{"formula": "TiCoNiAl", "sg": "F-43m, #216", "xc": "HSE", "remark": "doubtful", "magnetic moment per atom [μB/atom]": 0.5}
{"formula": "Cd2WMoN4", "sg": "P-6m2, #187", "case": "same cell size and shape as Zn2WMoN4", "xc": "HSE", "computed band-gap energy [eV]": 0.5}
{"formula": "C2H8Cl2N4Se2Zn", "sg": "P-1", "xc": "MACE-MPA-0+D3(BJ) (machine-learned potential)", "remark": "without LO-TO splitting", "highest-frequency Γ mode without LO–TO splitting [cm⁻¹]": 3517}
{"formula": "Mn3Cr5Fe3Si5", "sg": "R3m", "case": "+3% biaxial strain in the (0001) plane, other dimensions held", "xc": "r²SCAN", "remark": "doubtful", "magnetic moment per atom [μB/atom]": 1.4}
{"formula": "Ru5Rh3", "sg": "Im-3m, #229", "xc": "HSE", "remark": "doubtful: it includes the strain energy of another functional's geometry", "ΔHf [eV per atom]": 0.3}
{"formula": "CaPt2AlSn", "sg": "P4/nmm, #129", "case": "+1% strain applied along the [110] axis", "xc": "r²SCAN", "V/N [Å³/atom]": 20}
{"formula": "PbSnS3", "sg": "Pm-3m, #221", "case": "pressure: 12 GPa", "xc": "r²SCAN", "bulk elastic modulus [GPa]": 120}
{"formula": "Sc4ZrFe5", "sg": "P4/mmm, #123", "xc": "MACE-MPA-0 (machine-learned potential)", "bulk elastic modulus [GPa]": 118}
{"formula": "BaGe3Te4", "sg": "Pm, #6", "case": "-0.75% isotropic strain within the (100) plane", "xc": "PET-OMat-S (machine-learned potential)", "strain energy per atom [meV per atom]": 0.535, "mean biaxial stress (tension positive) [GPa]": -0.344}
{"formula": "LuScSi", "sg": "I4/mmm, #139", "case": "-1% isotropic strain within the (001) plane", "xc": "r²SCAN", "strain perpendicular to the (001) plane [%]": 0.372}
{"formula": "ScZn4As2", "sg": "P4_2/mnm, #136", "xc": "r²SCAN", "V/N [Å³/atom]": 18}
{"formula": "TiZrO4", "sg": "C2/m, #12", "xc": "HSE", "computed band-gap energy [eV]": 4.7, "experiment": "TiZrO4 (alloy, Pbcn): band gap 3.65 eV (diffuse reflectance at room temperature)"}
{"formula": "LuI3O9", "sg": "P21/c", "case": "on the lattice of EuI3O9", "xc": "HSE", "computed band-gap energy [eV]": 5.3}
{"formula": "NiCo6Al", "sg": "P4/mmm, #123", "xc": "MACE-MPA-0 (machine-learned potential)", "modulus of rigidity (Hill average) [GPa]": 86.31, "modulus of elasticity (Hill average) [GPa]": 224.4, "elastic modulus C11 [GPa]": 259.0, "elastic modulus C12 [GPa]": 149.1, "elastic modulus C13 [GPa]": 157.6, "elastic modulus C33 [GPa]": 239.2}
{"formula": "Bi2OS2", "sg": "P4/nmm, #129", "xc": "rev-vdW-DF2", "remark": "doubtful: it includes the strain energy of another functional's geometry", "ΔHf [eV per atom]": -0.8}
{"formula": "Li3NbO4", "sg": "I-42m, #121", "xc": "HSE", "ΔHf [eV per atom]": -2.5}